Simulation summary

NaSO₂ (space group P2/c) by GGA-PBEsol => volume 15.1 A^3/atom [experiment: volume 15.05 Å³/atom (diffraction)]